Computed values

crystal  symmetry  case  functional  atomic volume [A^3/atom]  lab value
Cr1 Ge2 Si2 W1  Amm2  +3% biaxial strain in the (001) plane  PBE  14.5  -
B1 Ga1 P2  R3m  -1% biaxial strain in the (0001) plane  PBE+D4  15.3  -
CrMoO6 (chromium molybdenum oxide)  Pmm2  -  PBEsol  13.8  -
N3 P1 Sn1  Amm2  -  PBE+D3(BJ)  13.8  -
Co1 Ge2 Ni3 Si2  Pm  -  PBE  12.8  -
C1 Si11  C222  -  r²SCAN  14.2  -
intermetallic Ti2CoCu  P4/mmm  +2% uniaxial strain along [100]  r²SCAN  13.6  -
Ga8 S7 Se1  P3m1  at 1 GPa  PBE+D3(BJ)  21.2  -
As1 Mg2 Rb1 Se1  I-4m2  -1% biaxial strain in the (001) plane  PBEsol  31.3  -
intermetallic Ag5CuGaSn  Pmm2  -  revPBE+D3(BJ)  16.6  -
Ag2PbSnTe4 (silver lead tin telluride)  I-4  +1.6% biaxial strain in the (001) plane  PBE  38.8  -
Sr2ZrHfO6 (strontium zirconium hafnium oxide)  P4/mmm  -  MACE-MPA-0 (machine-learned potential)  14.5  -
Al1 B1 N2  P3m1  -2% uniaxial strain along [11-20]  PET-MAD-S 1.6 (machine-learned potential)  8.1  -
hexagonal YAlO3  -  +3% biaxial strain in the (11-20) plane  vdW-DF-C09  12.2  unstrained YAlO3 (P63/mmc): volume 12.34 Å³/atom (diffraction)
As1 Ca1 Mn2 P1  P3m1  at 2 GPa  r²SCAN+rVV10  19.7  -
KRuMnAs2  I-4m2  -  PBEsol  20.4  -
TaAs2 (tantalum arsenide)  C2/m  -  PW91  18.4  -
intermetallic MgCoAu  Amm2  -  SevenNet-0 (machine-learned potential)  15.7  -
intermetallic PtCu  R-3m  -  EAM (force field)  13.3  -
Ti3Mo3Al2C4  P3m1  -1% biaxial strain in the (10-10) plane  PBE  12.3  -
SrAg2Si2 (strontium silver silicide)  I4/mmm  +2% biaxial strain in the (001) plane  r²SCAN  20.7  unstrained SrAg2Si2 (I4/mmm): volume 20.11 Å³/atom (diffraction)
SiSn  Fm-3m  +1.5% biaxial strain in the (001) plane  PBE  23.2  -
Hf2TiSiO8  I-4m2  -  MACE-MPA-0 (machine-learned potential)  11.7  -
O8 Si3 Sn1  C2  -  rigid-ion Morse (force field)  14.8  -
Pb2 S3 Se3 Sn4  Pm  -1% uniaxial strain along [001]  PET-OMat-S (machine-learned potential)  27.2  -
anatase TiO2  -  +1.5% biaxial strain in the (001) plane  Buckingham (force field)  11.5  unstrained TiO2 (I41/amd): volume 12.01 Å³/atom (diffraction)
BaSrRu2O6  P4/mmm  +1% uniaxial strain along [110]  SevenNet-0 (machine-learned potential)  13.1  -
RuCoSi4  P4/mmm  -  PBEsol  13.6  -
Ni21Sn2P6  Fm-3m  -  PBE  11.8  -
YIn3N4 (yttrium indium nitride)  Pmmm  -  PET-MAD-S 1.6 (machine-learned potential)  13.1  -
Ge2 O6 Zr1  C222  -  MACE-MPA-0 (machine-learned potential)  19.9  -
LiAuO2  C2/c  -  PBEsol  12.9  -